Compound; Space group; Case; experiment; Theory; Remark; Result
monoclinic calcium copper vanadium oxide (Ca7CuV8O16); C2; -; -; HSE06 hybrid DFT; -; "maximum magnetic moment on an individual atom 2.19 Bohr magnetons; saturation magnetization 0.16 T; energy of the lowest non-ferromagnetic order relative to the ferromagnetic state -117 meV per magnetic atom"
triclinic InMo7(P2O7)8; P-1; -; -; r2SCAN+U; -; formation energy -2.3 eV per atom
monoclinic Al4GeO8; C2/m; interstitial copper; -; the study of a defect (r2SCAN, against HSE06's band edges); -; "defect formation energy E_f (E_F at midgap, most favorable chemical potentials) 1.57 eV; interstitial formation energy at mid-gap (elemental reference) 1.57 eV"
monoclinic strontium cobalt ruthenium oxide (SrCoRuO5); P21/c; (120) surface; -; r2SCAN meta-GGA; -; specific surface energy 0.6 J/m^2
orthorhombic lead titanium oxide (PbTiO3); Amm2; (011) surface; -; r2SCAN meta-GGA; -; specific surface energy 0.9 J/m^2
stannite-type Cu2ZnGeSe4 (112); -; -; -; r2SCAN+rVV10; may be polar; specific surface energy 0.6 J/m^2
monoclinic In3AsS3; Cm; -; -; r2SCAN+rVV10; -; net magnetic moment μ 0.0 μB per atom
MnAsS3; C2/m; (011) surface; -; r2SCAN+rVV10; perhaps lowered by a distortion; specific surface energy 0.4 J/m^2
tetragonal Ti5Si2Sb (114); I4/mcm; -; -; DFT (PBEsol); -; specific surface energy 2.0 J/m^2
trigonal sodium zirconium telluride (NaZr3Te6); P-31m; -; -; r2SCAN+rVV10; -; formation energy -1.1 eV per atom
orthorhombic uranium rhenium boride (UReB4); Pbam; -; -; r2SCAN+rVV10; -; "shear modulus 220 GPa; Young's modulus 515 GPa"
orthorhombic Hg2CdTe2S; Cmc21; -; -; r2SCAN+rVV10; -; formation energy -0.3 eV per atom
orthorhombic calcium copper germanide (Ca2Cu3Ge5); Ibam; (021) surface; -; r2SCAN meta-GGA; -; specific surface energy 0.8 J/m^2
orthorhombic Ta-Ga compound TaGa2; Cmcm; -; -; r2SCAN meta-GGA; -; "shear modulus 98 GPa; Young's modulus 241 GPa"
chalcopyrite CuGaTe2; -; temperature: 300, carriers: holes, doping: 19; -; r2SCAN meta-GGA; -; "p-type power factor anisotropy at 300 K (AMSET, best-axis peak over worst-axis value at the same doping) 1.1; ZT_max (p-type, T = 300 K, κ_ph assumed) 0.53; hole deformation potential Ξ_h 2.4 eV; high-frequency dielectric constant ε_∞ used in the AMSET calculation 11.5"
Nd2PtO4; Cmce; -; -; r2SCAN meta-GGA; -; "crystal density 8.89 g/cc; energy relative to competing phases 17 meV atom⁻¹"
orthorhombic hafnium manganese nitride (Hf3MnN); Cmcm; -; -; r2SCAN meta-GGA; -; bulk modulus B_0 136 GPa
orthorhombic hafnium titanium germanide (HfTi2Ge); Cmcm; -; -; r2SCAN+rVV10; -; cell volume per atom 18 A^3/atom
FeCoB; Fmmm; -; -; r2SCAN meta-GGA; -; "maximum magnetic moment on an individual atom 2.40 Bohr magnetons; spin polarization ratio at the Fermi energy (absolute value) 59 %; energy of the lowest non-ferromagnetic order relative to the ferromagnetic state 102 meV per magnetic atom"
monoclinic Bi7O5F11; C2; -; -; r2SCAN meta-GGA; -; weighted surface energy of the Wulff shape 0.43 J/m^2
Te3SeO8; P-1; (001) surface; -; r2SCAN+D4; -; specific surface energy 0.2 J/m^2
orthorhombic zirconium silicide (ZrSi2); Cmcm; -; volume 16.79 Å³/atom (diffraction); r2SCAN meta-GGA; -; cell volume per atom 17 A^3/atom
LiBa4Ta3O12; Im-3m; -; -; r2SCAN meta-GGA; -; "shear modulus 90 GPa; Young's modulus 220 GPa"
monoclinic Cd(C4H3O2N2)Cl·H2O; P21/c; -; -; HSE06 hybrid DFT; -; "calculated minimum vertical gap between the valence and conduction bands 4.99 eV; calculated band gap with SOC 4.99 eV"
tetragonal Mg-Ag compound Mg3Ag2; I4/mmm; -; -; r2SCAN meta-GGA; -; net magnetic moment μ 0.0 μB per atom
SbAsTe3; Cmc21; -; -; rev-vdW-DF2; -; "crystal density 6.15 g/cc; energy relative to competing phases 34 meV atom⁻¹"
rhombohedral Sr3GeS4; R3m; -; -; r2SCAN+rVV10; -; cell volume per atom 26 A^3/atom
tetragonal Fe-Ga compound Fe7Ga; I4/mmm; -; -; r2SCAN meta-GGA; -; "shear modulus 60 GPa; Young's modulus 160 GPa"
orthorhombic CaB5O7F3; Cmc21; -; -; r2SCAN meta-GGA; -; "crystal density 2.65 g/cc; energy relative to competing phases -21 meV atom⁻¹; cohesive energy of the solid 6.42 eV per atom"
orthorhombic Cd2ZnTe2Se; Imm2; -; -; HSE06 hybrid DFT; -; calculated energy gap 1.4 eV
La2NiO4; I4/mmm; -; -; r2SCAN meta-GGA; -; net magnetic moment μ 0.0 μB per atom
cubic Mo-Ru-Al compound MoRu4Al3; Im-3m; -; -; r2SCAN meta-GGA; -; "crystal density 8.83 g/cc; energy relative to competing phases 40 meV atom⁻¹; cohesive energy of the solid 5.79 eV per atom; DOS at E_F 0.55 per eV per atom"